DFT results

- RbBiSi2O6 in C2: HSE06 hybrid DFT theoretical VBM–CBM gap 5.52 eV
- LiTlBeF4 in P63, hexagonal: HSE06 hybrid DFT theoretical VBM–CBM gap 6.50 eV
- PtCu2Zn5 in I4/mmm: r2SCAN meta-GGA theoretical VBM–CBM gap 0.00 eV
- lithium metagallate (LiGaO2) in I-42d, tetragonal: HSE06 hybrid DFT theoretical VBM–CBM gap 5.08 eV [measured: LiGaO2 (Pna21): band gap = 5.2 eV]
- Mn2FeO6 in P42/mnm, tetragonal: r²SCAN+U theoretical VBM–CBM gap 0.06 eV
- Fr2GeRnF6 in I4/mmm, tetragonal: r²SCAN+rVV10 theoretical VBM–CBM gap 5.97 eV
- ScV2Al4 in I4/mmm, tetragonal: r2SCAN meta-GGA theoretical VBM–CBM gap 0.00 eV
- K3La3Te2S4 in R-3m, rhombohedral: r²SCAN+rVV10 theoretical VBM–CBM gap 1.49 eV
- BaCoH7 in Imm2, orthorhombic: r2SCAN meta-GGA theoretical VBM–CBM gap 2.57 eV
- ordered Cd0.25Zn0.75S in Pmn21, orthorhombic: r2SCAN meta-GGA theoretical VBM–CBM gap 2.37 eV [measured: Cd0.25Zn0.75S (alloy, P63mc): band gap = 3.2 eV (film, optical absorption)]
- Fe2TiO4 in Imma: r²SCAN+U theoretical VBM–CBM gap 0.80 eV [measured: Fe2TiO4 (Fd-3m): band gap = 2.12 eV]
- Cr5SBr8 in C2/m: r2SCAN meta-GGA theoretical VBM–CBM gap 1.00 eV
- Cs2PtBi2 in Cmcm, orthorhombic: r²SCAN+rVV10 theoretical VBM–CBM gap 0.00 eV
- Ba2WCu2P4 in P42/nnm, tetragonal: HSE06 hybrid DFT theoretical VBM–CBM gap 0.08 eV
- Sb2Te2O11 in C2/c, monoclinic: HSE06 hybrid DFT theoretical VBM–CBM gap 2.51 eV
- CsSbF6 in Fm-3m: HSE06 hybrid DFT theoretical VBM–CBM gap 8.12 eV